First-principles data

[DFT-PBEsol] SrPtP₆ (#12): volume = 20.8 Å³/atom
[DFT-PBEsol] RbCrS2 (C2/c): volume = 25.5 Å³/atom
[PET-OMat-S (machine-learned potential)] In₄P₂NSb (#25): volume = 25.3 Å³/atom
[DFT-r2SCAN] Y₂Ni₃ZnGe₄ (#115), P = 8 GPa: volume = 15.3 Å³/atom
[PET-OMAD-S+D3(BJ) (machine-learned potential)] bcc argon (#229), P = 2 GPa: volume = 28.1 Å³/atom
[mBEEF] Li₃AgLu₄Se₈ (#164): volume = 22.4 Å³/atom
[PET-OMAD-S (machine-learned potential)] ordered Sn₀.₈Ge₀.₂Te (#79): volume = 30.0 Å³/atom
[PET-OMat-S+D3(BJ) (machine-learned potential)] C₁₂H₆Se₆ (#15) (remark: doubtful: it relaxed to a cell whose proportions differ from the given one's by over 8%): volume = 14.7 Å³/atom; vs lab value: volume = 16.01 Å³/atom (295 K, diffraction)
[PET-OMAD-S (machine-learned potential)] Ag₂CdCu₃Ga₂S₈ (#1), P = 8 GPa: volume = 17.9 Å³/atom
[rVV10] HfNbS4 (P-3m1): volume = 21.3 Å³/atom
[DFT-HSE06] Mg₃PN₃ (#194), P = 6 GPa: volume = 12.3 Å³/atom
[DFT-r2SCAN] CoPtPd5 (R3m): volume = 14.5 Å³/atom
[PET-OMAD-S (machine-learned potential)] Sc₂Ge₂Te₇ (#12): volume = 33.9 Å³/atom
[rev-vdW-DF2] tantalum disulphide (#166), under uniaxial strain of -2% in the [0001] direction: volume = 19.0 Å³/atom; vs lab value: unstrained TaS2 (Fmm2): volume = 35.06 Å³/atom (diffraction)
[PET-OMat-S (machine-learned potential)] Ba₃Pd₂Cd₂ (#71): volume = 33.6 Å³/atom
[SG4] BaHgGe (#194): volume = 29.2 Å³/atom
[PET-MAD-S 1.6 (machine-learned potential)] CaTiCl₆ (#166): volume = 34.7 Å³/atom
[r2SCAN-L] Ni₂AuZn (#139), -2.25% (001) biaxial strain: volume = 13.0 Å³/atom
[vdW-DF2] Ir₃Co (#12), parallel spin alignment (remark: doubtful): volume = 14.9 Å³/atom
[PET-OMAD-S (machine-learned potential)] PtZn (#59): volume = 14.3 Å³/atom; vs lab value: PtZn (P4/mmm): volume = 14.40 Å³/atom (diffraction)
[DFT-r2SCAN] C₁₃H₁₁Br₂N₂Sb (#8), P = 4 GPa: volume = 10.3 Å³/atom; vs lab value: C13H11Br2N2Sb (Cm) at ambient pressure: volume = 12.23 Å³/atom (120 K, diffraction)
[DFT-PBEsol] Ca4CuO5 (I4/m): volume = 12.7 Å³/atom
[HSE06+D3] C₆H₆O₄ (#4), P = 2 GPa: volume = 8.5 Å³/atom; vs lab value: C6H6O4 (P21) at ambient pressure: volume = 9.73 Å³/atom (173 K, diffraction)
[DFT-r2SCAN] ordered SnSe₀.₈Te₀.₂ (#139): volume = 28.3 Å³/atom
[DFT-r2SCAN] KLiZnO2 (C2/m): volume = 12.7 Å³/atom
[DFT-PBEsol] Fe₂Co₃Ge (#12): volume = 11.1 Å³/atom
[DFT-r2SCAN] Ag2BiGaSe4 (P1), P1 order: volume = 22.6 Å³/atom
[DFT-r2SCAN] TiAu₄ (#87): volume = 17.0 Å³/atom
[r2SCAN+D3(BJ)] La₃Ru₂Ge₃ (#12), +2% (010) biaxial strain: volume = 23.9 Å³/atom
[DFT-r2SCAN] Ir₂PtNi (#123): volume = 13.5 Å³/atom
[DFT-HSE06] MgGaAlSe₂TeS (#1), P1 chemical order, 67% hetero-pairs: volume = 26.5 Å³/atom
[DFT-HSE06] barium zinc oxide (#152), under uniaxial strain of +2% in the [0001] direction: volume = 17.0 Å³/atom; vs lab value: unstrained BaZnO2 (P3121): volume = 16.84 Å³/atom (diffraction)